DFT results

## rhombohedral indium aluminum sulfide (InAlS₃) (R3c, no. 161), (112̄0)-oriented surface, 6.3-Å-thick slab
DFT-PBEsol results
ionization potential: 6.1 eV

## hexagonal MoSSe (P6₃mc, no. 186), isolated sheet, 2-layer stack
r2SCAN+rVV10 results
remark: doubtful
ionization potential: 4.7 eV

## alpha-quartz SiO2 (P3221), (0001) surface, 7.3 Å film
HSE06@PBE results
ionization potential: 9.9 eV
experiment: SiO2 (amorphous): ionisation energy 9.4 eV

## tetragonal KLi₂PS₄ (I4̄2m, no. 121), neutral S_P, 32-atom supercell, elemental reference states
DFT-PBE results
defect formation energy: 3.5 eV

## ScInO3 (R32)
DFT-PBE results
remark: doubtful: it includes the strain energy of another functional's geometry
energy of formation: -2.5 eV per atom

## monoclinic cadmium zinc selenide (Cd₃ZnSe₄) (Cm, no. 8)
Stillinger-Weber (force field) results
shear modulus (Hill average): 31.60 GPa
Young's modulus (Hill average): 80.10 GPa
Poisson's ratio (Hill average): 0.268
longitudinal speed of sound in a polycrystal: 4.196 km/s
transverse speed of sound in a polycrystal: 2.364 km/s
elastic Debye temperature: 263.0 K

## hexagonal Ti₂OS₂ (P6̄m2, no. 187), (112̄0)-oriented surface, 5.0-Å-thick slab
DFT-PBEsol results
work function: 4.5 eV

## tetragonal SiSe₂ (I4̄2d, no. 122), (1 1 0)-oriented surface, 8.5-Å-thick slab
DFT-PBE results
mean distance to the nearest neighbour: 2.230 Å
distance between the film's outermost nuclei: 8.326 Å
shortest distance between two atoms: 2.094 Å

## rhombohedral Li₂TaSbO₆ (R3̄, no. 148)
DFT-PBE results
lattice constant a: 5.213 Å
lattice constant c: 13.76 Å
density: 6.344 g/cm³
mean distance to the nearest neighbour: 1.980 Å
shortest distance between two atoms: 1.975 Å

## tetragonal hafnium zirconium titanium nitride (HfZrTi₂N₄) (I4̄m2, no. 119), neutral V_Ti (site 2 of 2), 32-atom supercell, elemental reference states
DFT-r2SCAN results
defect formation energy: 2.4 eV

## rhombohedral yttrium gallium oxide (Y₃GaO₆) (R3, no. 146)
PBE0 results
theoretical band gap: 6.7 eV
experiment: Y3GaO6 (Cmc21): band gap 5.49 eV (powder, UV-visible absorption)

## B2 TiZn, neutral V_Ti, 32-atom host supercell
DFT-r2SCAN results
mean outward shift of the defect site's first shell of neighbours: -0.164 Å
largest shift of a host atom: 0.164 Å